Calculated properties

Q: What does r2SCAN meta-GGA give for Ni₅Ba₆O₁₅ (R32) (+2% (101̄0) biaxial strain)?
A: The largest spin moment on one atom is 1.619 μB and the mean in-plane stress, positive in tension is 4.129 GPa.

Task: estimate the BEEF-vdW result for Ru2Co2Ni3 (Cmmm) (remark: doubtful: it includes the strain energy of another functional's geometry).
Answer: formation energy 0.17 eV/atom

Task: estimate the PET-OMAD-S (machine-learned potential) result for SnHgSrBa (F4̄3m).
Answer: volume 33.5 Å³/atom

Task: estimate the r2SCAN meta-GGA result for Co₄HfGe₃ (I4/mmm) (remark: doubtful: it relaxed to a cell whose proportions differ from the given one's by over 8%).
Answer: bulk modulus 178 GPa

Q: What does MS-PBEl give for Ge3Si3C4 (R3m)?
A: The density of states within about 0.2 eV of the Fermi level is 0.219 states/eV per atom.

Q: What does r2SCAN meta-GGA give for Ag₂LuO₄ (I4₁/a)?
A: The density is 8.818 g/cm³, the mean distance to the nearest neighbour is 2.103 Å, the lattice constant a is 5.859 Å, the lattice constant c is 9.979 Å and the mean distance from the Ag site to its 4 nearest neighbours is 2.075 Å.

Task: estimate the PBEsol+D3(BJ) result for AgBGe4N4 (P-43m).
Answer: lowest optical phonon at the zone centre (negative if imaginary) -74.44 cm⁻¹

Task: estimate the HSE06+D3 result for NOClF₄ (I4cm) (pressurized to 1 GPa).
Answer: lattice constant a 6.028 Å, lattice constant c 10.54 Å, density 2.452 g/cm³ and mean distance to the nearest neighbour 1.576 Å

Task: estimate the r2SCAN+D3(BJ)-ATM result for Hf₂Sc₃N₄ (R3̄m) (+1% strain applied along the [0001] axis).
Answer: density of states within about 0.2 eV of the Fermi level 0.313 states/eV per atom, energy relative to the unstrained cell 1.249 meV/atom and uniaxial stress, positive in tension 3.006 GPa

Experimentally, HgTe (F-43m) has a volume of 33.50 Å³/atom (diffraction).
Q: What does optB88-vdW give for HgTe (Pnma)?
A: The volume is 33.6 Å³/atom.

Task: estimate the vdW-DF2 result for Zn₂Ni₄HfGe (P4/mmm).
Answer: formation energy -0.22 eV/atom

Q: What does DFT (PBEsol) give for RaPdCl6 (R-3m)?
A: The volume is 25.3 Å³/atom.

Q: What does PET-MAD-S 1.6 (machine-learned potential) give for A15 Nb3Al (Pm-3n)?
A: The volume is 17.5 Å³/atom.

Q: What does PET-OMat-S (machine-learned potential) give for Pt₄Co₂Fe₃Mn (Pmm2)?
A: The lowest optical phonon at the zone centre (negative if imaginary) is 53.09 cm⁻¹.

As measured, Hg3Bi2S2Cl8 (C2/m) has an optical gap of 3.26 eV (at an unstated temperature, by optical measurement).
Task: estimate the r2SCAN+D3(BJ) result for Hg3Bi2S2Cl8 (C2/m).
Answer: computed smallest direct gap 3.474 eV

Q: What does r2SCAN meta-GGA give for Ir₇Y₄Si₆ (Im3̄m)?
A: The Poisson's ratio (Hill average) is 0.243, the longitudinal speed of sound in a polycrystal is 5.382 km/s, the transverse speed of sound in a polycrystal is 3.134 km/s and the elastic Debye temperature is 406.1 K.

Q: What does DFT (PBEsol) give for GaPd₂Ba (R3̄m) (-1% (0001) biaxial strain)?
A: The volume is 22.7 Å³/atom.

Q: What does MGGAC give for CuNaC₂ (P4/mmm)?
A: The computed smallest direct gap is 1.331 eV.

Q: What does EAM (force field) give for AlCu₃Ni₃Pt (R3m)?
A: The lowest optical phonon at the zone centre (negative if imaginary) is 85.30 cm⁻¹.

Q: What does PBEsol+DMFT give for MnSrAs₂ (I4/mmm) (pressurized to 1.5 GPa)?
A: The largest lasting moment of a d shell in the paramagnet is 4.283 μB and the largest instantaneous moment of a d shell is 4.369 μB.

Q: What does optB88-vdW give for BiZnK (P4/nmm)?
A: The shear modulus (Hill average) is 9.70 GPa, the Young's modulus (Hill average) is 25.34 GPa, the elastic constant C11 is 36.00 GPa, the elastic constant C12 is 18.16 GPa, the elastic constant C13 is 14.17 GPa and the elastic constant C33 is 32.07 GPa.

When unstrained Cr2FeS4 (Fd-3m) is measured, the volume is 17.83 Å³/atom (diffraction).
Task: estimate the DFT (PBEsol) result for Cr₂FeS₄ (Fd3̄m) (+1% strain applied along the [001] axis).
Answer: volume 16.4 Å³/atom

Task: estimate the PET-OMAD-S (machine-learned potential) result for Sn₃In₈ (C2/m).
Answer: lowest optical phonon at the zone centre (negative if imaginary) 26.13 cm⁻¹

Q: What does HSE06+D3(BJ) give for C₃₂H₂₂CuN₈O₄S₄ (P1) (pressurized to 4 GPa) (remark: doubtful: the cell isn't fully relaxed)?
A: The magnetic moment is 0.01 μB/atom.

Q: What does DFT (PBEsol) give for In₁₂Fe (Im3̄)?
A: The density of states within about 0.4 eV of the Fermi level is 0.525 states/eV per atom, the spin polarisation near the Fermi level is -19.83 % and the largest spin moment on one atom is 2.441 μB.

Q: What does DFT (PBEsol) give for Co₃Ge₂ (P4/mmm)?
A: The computed band gap is 0.00 eV.

Task: estimate the optB88-vdW result for MoSTe (P63mc).
Answer: bulk modulus 50 GPa

Q: What does DFT (PBEsol) give for AuAg₂ (P3̄m1)?
A: The elastic constant C13 is 104.8 GPa, the elastic constant C33 is 208.7 GPa, the elastic constant C44 is 31.64 GPa, the Poisson's ratio (Hill average) is 0.389, the longitudinal speed of sound in a polycrystal is 3.642 km/s and the transverse speed of sound in a polycrystal is 1.552 km/s.

Q: What does rev-vdW-DF2 give for Li₂TeBr₆ (R3̄)?
A: The electron effective mass is 1.06 m_e.

Task: estimate the SCAN result for ScBaGeF (P4/nmm).
Answer: electron effective mass 2.34 m_e

Task: estimate the vdW-DF2 result for InGa₂NAs₂ (P3m1).
Answer: formation energy 0.07 eV/atom

Q: What does LMBJ give for RbTaI6 (R-3m)?
A: The hole mass (harmonic mean over directions) is 1.804 m_e.